* Ca2MoO5 (C2): HSE theoretical Eg (direct) 4.565 eV
* TiNiCo2 (P4/mmm): r²SCAN (remark: doubtful) heat of formation -0.29 eV/atom
* Fe₃Mn₂Ni₂ (I4mm), -3% isotropic strain within the (110) plane: GGA-PBEsol (remark: doubtful: the cells may be in different spin or electronic states, so their differences needn't come from the stated change) spin polarisation near the Fermi level 19.87 %, largest on-site spin moment 1.855 μB, energy relative to the unstrained structure 8.179 meV atom⁻¹
* PtAu2Fe4 (Cmmm): r²SCAN (remark: doubtful: it includes the strain energy of another functional's geometry) heat of formation -0.02 eV/atom
* Cu2B2S3Se (Pc), -1.5% uniaxial strain along [100]: GGA-PBEsol strong-absorption onset (α = 10 μm⁻¹) 2.718 eV, spectral reflectance at 589 nm 30.92 %, index of refraction n for 589 nm light 3.504, 589 nm extinction coefficient 0.036, index of refraction n for 193 nm light 2.673, 193 nm extinction coefficient 1.569
* Co₃MnNi₂Pd₂ (P-4m2): GGA-PBEsol stiffness matrix element C44 129.9 GPa, Poisson's ratio νH in the Hill approximation 0.305, polycrystalline longitudinal elastic wave velocity vl 5.780 km/s, polycrystalline transverse sound velocity 3.062 km/s, θD from the mean sound velocity 446.4 K
* ordered Mg₀.₂₅Cd₀.₇₅Te (P-43m): HSE theoretical energy band gap 1.97 eV
* Se₄Te₂V₃ (P3m1): r2SCAN+D3(BJ) D(E) averaged from about 0.2 eV below to about 0.2 eV above EF 0.203 states/eV per atom, spin polarisation near the Fermi level 11.89 %, largest on-site spin moment 1.200 μB
* Ta2Nb3Ag (Cmmm): r²SCAN bulk modulus B0 177 GPa
* Zr3CN2 (P-3m1): r²SCAN volume 12.4 Å3/atom
* GeMg₂P₄Sn (I-4): WC reciprocal of the direction-averaged inverse hole effective mass 0.288 m_0
* FeHf₂PtSb₂ (I-42d): MACE-MPA-0 (machine-learned potential) heat of formation -0.67 eV/atom
* NiTe₅ (Cmmm): r²SCAN calculated density 6.245 g/cm³, average nearest-neighbor distance ⟨dNN⟩ 2.786 angstrom, unit cell dimension a 3.952 angstrom, b 15.55 angstrom, cell parameter along the c axis 6.029 angstrom, average of the 4 shortest interatomic distances from the Ni site 2.592 angstrom
* scheelite-type calcium molybdenum oxide: DFT-LDA theoretical Eg (direct) 3.154 eV; vs expt.: band gap = 3.79 eV (tetragonal scheelite, powder, UV-vis diffuse reflectance)
* Cl₅Fr₄IK₂ (P-3m1), under 6 GPa: GGA-PBEsol volume 32.1 Å3/atom
* ordered Cd₀.₅Hg₀.₅S (P2₁): HSE volume 25.7 Å3/atom